PBEsol run on NiRhIr (space group Imm2) finished: volume = 12.7 Å^3/atom
optB88-vdW run on rhombohedral bismuth telluride (space group R-3m, No. 166) finished: volume = 36.0 Å^3/atom [experiment: volume 33.87 Å³/atom (diffraction)]
PBEsol run on Rh2HgSn (space group Fm-3m, No. 225) finished: volume = 16.4 Å^3/atom
r2SCAN run on YMg2Pt (space group Fm-3m, No. 225) finished: volume = 19.4 Å^3/atom